First-principles data

- K3Ir2O6 [R-3], Rb substituting for K, 1 in 12: r²SCAN computed largest spacing between adjacent energy levels near the Fermi level 0.251 eV, computed E_LUMO − E_HOMO 0.055 eV
- Bi2S3 (bismuth trisulfide) [R-3c, No. 167], (0001) surface, film 9.3 angstroms in thickness: GGA-PBEsol computed energy band gap 1.11 eV; vs measured: bulk Bi2S3 (orthorhombic, Pnma): band gap = 1.3 eV
- Sr2Pt3AuSi4 [P-4m2, No. 115]: HSE density of electronic states g(E) within roughly 0.4 eV on either side of the Fermi level 0.343 states/eV per atom
- InGaAl6P4As4 [Imm2, No. 44]: r²SCAN formation energy from the elements -0.61 eV per atom
- (11-20)-oriented FeCo2Ni surface [R3m, No. 160], film 6.2 angstroms in thickness: BLYP density of electronic states g(E) within roughly 0.2 eV on either side of the Fermi level 1.131 states/eV per atom, spin polarization near E_F -71.03 %, maximum site-projected spin moment 3.012 μB
- D019 Co3Pt [P63/mmc], (0001) surface, 8.2 Å film: HSE (remark: doubtful) density of electronic states g(E) within roughly 0.2 eV on either side of the Fermi level 0.275 states/eV per atom, spin polarization near E_F -31.59 %
- TaMoO4 [I41md, No. 109]: GGA-PBEsol elastic stiffness constant C44 112.4 GPa, Poisson's ratio (Voigt–Reuss–Hill average) 0.329, longitudinal wave velocity of the polycrystalline aggregate 7.011 km/s, v_t (polycrystal) 3.542 km/s, Debye temperature from elastic constants 527.0 K
- Cd2Hg4S3Se3 [Cm]: PET-OMAD-S (machine-learned potential) formation energy from the elements -0.32 eV per atom
- Al3TeSe3 [Pm, No. 6]: PET-OMat-S (machine-learned potential) (remark: doubtful: it includes the strain energy of another functional's geometry) enthalpy of mixing ΔH_mix from the R-3m end members Al3Se4 and Al3Te4 17.22 meV atom⁻¹
- YAgSe2 [P-421m]: HSE computed min. direct gap 1.861 eV
- CsSn2Br5 [I4/mcm]: HSE cell volume per atom 36.9 Å³/atom; vs measured: volume = 34.36 Å³/atom (diffraction)
- SrCaSi4 [I-4m2]: LDA density of electronic states g(E) within roughly 0.4 eV on either side of the Fermi level 0.292 states/eV per atom